Cd3HgSSe3 (Pm)
functional: WC
remark: doubtful: it includes the strain energy of another functional's geometry
formation enthalpy: -0.48 eV atom⁻¹

PbF4 (I4/mmm), +1.5% biaxial strain in the (001) plane
functional: rev-vdW-DF2
lowest q = 0 optical phonon frequency ν_opt (minus sign if imaginary): 106.6 cm⁻¹

2H-InAs, +2% uniaxial strain along [11-20], other dimensions held
functional: DFT (LDA)
strain energy: 3.261 meV/atom
axial stress under uniaxial loading (tensile positive): 1.878 GPa

Al3P2Sb (P3m1, trigonal)
functional: DFT-PBEsol
lowest q = 0 optical phonon frequency ν_opt (minus sign if imaginary): 58.02 cm⁻¹
isotropic average of the lattice thermal conductivity tensor at 300 K: 26.44 W m-1 K-1
basal-plane (⊥ c) lattice thermal conductivity at T = 300 K: 32.09 W m-1 K-1
κL along the c axis at 300 K: 15.14 W m-1 K-1
direction-averaged lattice contribution to the thermal conductivity at 300 K with every element isotopically pure: 26.72 W m-1 K-1

CsAcTeSe (R3m, rhombohedral), +1% uniaxial strain along [11-20]
functional: rev-vdW-DF2
computed min. direct gap: 2.163 eV

Cd2BN2Cl (C2/c, monoclinic)
functional: DFT-HSE06
computed min. direct gap: 3.251 eV

CeCo2P2 (I4/mmm, tetragonal)
functional: DFT-PBEsol
spin polarization near the Fermi level: -9.56 %
largest on-site spin moment: 0.651 μB

LaScSe2 (P4/mmm, tetragonal), on the lattice of YScSe2
functional: MS-B86bl
density of states within about 0.2 eV of the Fermi energy: 0.597 states/eV per atom
Fermi-surface average of vF: 6.225 10⁵ m/s

V5Mo2 (R-3m, rhombohedral)
functional: PET-OMat-S (machine-learned potential)
c44: 48.66 GPa
ν (Hill average): 0.427
polycrystalline longitudinal sound velocity: 5.552 km/s
vt (polycrystal): 1.979 km/s
Debye temperature from elastic constants: 277.4 K

Ga2In5P7 (Imm2)
functional: PET-OMat-S (machine-learned potential)
polycrystalline shear modulus in the Voigt-Reuss-Hill approximation: 35.36 GPa
polycrystalline Young's modulus (Hill): 89.09 GPa
Γ-point frequency of the computational cell's topmost phonon branch: 345.0 cm⁻¹
ν (Hill average): 0.260
empirical Vickers hardness estimate: 5.339 GPa
polycrystalline longitudinal sound velocity: 4.944 km/s

HfNb (P21/m, monoclinic)
functional: DFT-PBEsol
density of states within about 0.2 eV of the Fermi energy: 1.353 states/eV per atom
Fermi-surface average of vF: 2.977 10⁵ m/s
polycrystalline shear modulus in the Voigt-Reuss-Hill approximation: 39.13 GPa
polycrystalline Young's modulus (Hill): 107.1 GPa
unscreened plasma energy averaged over polarisation directions: 5.203 eV
direction-averaged resistivity scaling figure of merit (ρ0λ): 7.591 10⁻¹⁶ Ω m²

Mg6In2N (Fm-3m, cubic)
functional: DFT-HSE06
remark: doubtful
density of states within about 0.2 eV of the Fermi energy: 0.351 states/eV per atom

Al7N3Sb4 (R3, rhombohedral)
functional: DFT-PBEsol
c13: 59.21 GPa
c33: 169.2 GPa
c44: 15.25 GPa
ν (Hill average): 0.357
polycrystalline longitudinal sound velocity: 5.191 km/s
vt (polycrystal): 2.449 km/s

La2NiSi3 (Pmm2)
functional: r2SCAN+rVV10
formation enthalpy: -0.84 eV atom⁻¹

PtS2 (P63mc, hexagonal)
functional: r2SCAN+D3(BJ)
formation enthalpy: -0.51 eV atom⁻¹
measured: PtS2 (P-3m1): formation enthalpy = -110 kJ/mol (at 298 K)

Au8SnSi (P-42m, tetragonal)
functional: r2SCAN+D3(BJ)
formation enthalpy: 0.06 eV atom⁻¹

InRhF6 (R-3, rhombohedral)
functional: PET-MAD-S 1.6+D3(BJ) (machine-learned potential)
K0: 51 GPa

CuAg2In (I4/mmm)
functional: DFT-PBEsol
remark: without LO-TO splitting
top zone-centre optical mode: 172 cm⁻¹

InAl2As2Sb (Cm, monoclinic)
functional: DFT-PBEsol
K0: 59 GPa

TaNb2N3 (P63mc)
functional: SCAN
density of states within about 0.4 eV of the Fermi energy: 0.288 states/eV per atom

SrY2F8 (C2/m, monoclinic), -1% uniaxial strain along [001]
functional: DFT-r2SCAN
computed min. direct gap: 7.972 eV

MgZrIrIn (F-43m, cubic), +1.5% biaxial strain in the (001) plane
functional: DFT-PBEsol
volume per atom: 17.7 A^3/atom

ZnGeSb (P-3m1)
functional: HSE12s+SOC
computed band gap: 0.00 eV

Y4PSb3 (Cmmm, orthorhombic)
functional: DFT-r2SCAN
remark: without LO-TO splitting
top zone-centre optical mode: 226 cm⁻¹